Compound & Space group & Case & Method & Remark & Result & measured \\
\hline
Mn$_{6}$AlGaC$_{2}$ & Fm$\bar{3}$m, cubic & - & optB88-vdW & - & density of states within about 0.2 eV of the Fermi level 0.761 states/eV per atom; spin polarisation near the Fermi level -39.37 %; largest spin moment on one atom 1.324 μB & - \\
Na3Cl2F & I4/mmm & - & SevenNet-0+D3(BJ) (machine-learned potential) & - & volume 19 Å³ per atom & - \\
CsCu$_{4}$As$_{3}$ & P4/mmm, tetragonal & - & LDA & - & density of states within about 0.2 eV of the Fermi level 0.505 states/eV per atom & - \\
Cs$_{2}$PbSnI$_{6}$ & Pmc2$_{1}$, orthorhombic & - & LDA & - & mean electron effective mass 0.46 electron masses & - \\
SnWO$_{5}$ & Pm, monoclinic & under uniaxial strain of +1.2% in the [001] direction & PBEsol & - & energy relative to the unstrained cell 0.281 meV/atom; uniaxial stress, positive in tension 0.921 GPa & - \\
ZnTe & P6$_{3}$mc, hexagonal & under uniaxial strain of +0.5% in the [0001] direction & rev-vdW-DF2 & - & computed band gap 1.2 eV & unstrained ZnTe (cubic, F-43m): band gap 2.26 eV (300 K) \\
In$_{3}$PAsSb & Imm2, orthorhombic & - & LDA & - & formation energy -0.1 eV per atom & - \\
MgO & - & - & PBE & - & lattice constant a 4.247 Å; density 3.495 g/cm³; mean distance to the nearest neighbour 2.123 Å & a = 4.2 Å (rock salt, powder XRD), density 3.58 g/cm³ (Irtran 5) \\
SnGeS$_{3}$Se & P1, triclinic & ε$_{biax}$ = -1.5% in the (001) plane & rSCAN & - & computed band gap 2.3 eV & - \\
ordered Ga$_{0.5}$Al$_{0.5}$P & P$\bar{4}$m2, tetragonal & ε$_{biax}$ = -1% in the (001) plane & PBE & - & static dielectric constant 12 & - \\
SnSi3C4 & P-43m & -0.5% biaxial strain in the (111) plane & PBEsol & - & static dielectric constant 12 & - \\
BO$_{2}$N & - & ultrathin sheet, in-plane uniaxial ε = +0.5%, ⊥ shortest lattice translation & PBEsol & without LO-TO splitting & highest zone-center phonon frequency 1325 cm⁻¹ & - \\